Calculated properties

Compound; Symmetry; System; Functional; Remark; Result; measured
InNaRb2Br4; P2/m, no. 10; -; r2SCAN meta-GGA; -; V/N 36.5 A^3/atom; -
Mo3S5Te; P31m; -; rVV10; -; "isotropic shear modulus μ (Hill approximation) 15.25 GPa; Young's modulus (Voigt–Reuss–Hill average) 41.03 GPa; elastic constant C11 103.8 GPa; elastic constant C12 62.96 GPa; elastic constant C13 15.85 GPa"; -
orthorhombic LaGaO3; Pnma; -; DSH; -; calculated band gap 6.65 eV; band gap 4.4 eV (orthorhombic perovskite)
Zr2MoN; Immm, no. 71; -; PET-MAD-S 1.6 (machine-learned potential); -; B0 143 GPa; -
ZnAgPd2; Fm-3m, no. 225; at a pressure of 4 GPa; BEEF-vdW; -; V/N 15.5 A^3/atom; -
SnAg2Au2Ba2Ge3; C2, no. 5; -; DFT (PBEsol); -; B0 69 GPa; -
Hf8Ga2SiGe; P422; -; TPSS; doubtful: it includes the strain energy of another functional's geometry; enthalpy of formation -0.61 eV atom⁻¹; -
Ga3GeCN3; Pm, no. 6; at a pressure of 3 GPa; r2SCAN meta-GGA; -; "lowest zone-center optical phonon frequency (negative if imaginary) 142.8 cm⁻¹; direction-averaged optical dielectric constant 5.853; zero-frequency electronic refractive index (directional average) 2.419"; -
Pd4AgGaP; P4/mmm; -; PET-OMat-S (machine-learned potential); -; B0 144 GPa; -
Ga3InSbAs3; Pm, no. 6; -; HSE06 hybrid DFT; -; calculated band gap 0.53 eV; -
LaPdSi; P-6m2; +2.4% uniaxial strain along [1-100]; r2SCAN meta-GGA; -; "unit-cell parameter a 4.305 Å; unit-cell edge length c 4.312 Å; calculated density 6.681 g/cm3; mean nearest-neighbour distance 2.717 Å; d_min(La–first shell) 3.245 Å; distance from La to its farthest first-shell neighbor 3.331 Å"; -
IrCr7; I4/mmm, no. 139; -; PBEsol+SOC; doubtful; "DOS within ~0.2 eV of EF 0.883 states/eV per atom; largest single-site spin moment (m_max) 1.746 μ_B; highest atom-resolved orbital moment mL in absolute value 0.095 μ_B"; -
TiV2Si2; P4/mbm; -; DFT (PBEsol); -; "elastic constant C33 295.7 GPa; elastic constant C44 133.3 GPa; Hill-averaged Poisson ratio 0.225; polycrystalline P-wave velocity 8.303 km s⁻¹; aggregate shear-wave velocity VS 4.946 km s⁻¹; θD from the mean sound velocity 686.9 K"; -
Ag2InGaO4; P-3m1; -; HSE06 hybrid DFT; -; enthalpy of formation -1.13 eV atom⁻¹; -
L12 FeNi3; -; ε_[110] = -1%, uniaxial; r2SCAN meta-GGA; -; V/N 10.8 A^3/atom; unstrained FeNi3 (Pm-3m): volume 11.14 Å³/atom (diffraction)
YClBr2; C2/m; -; PET-OMat-S+D3(BJ) (machine-learned potential); -; V/N 33.4 A^3/atom; -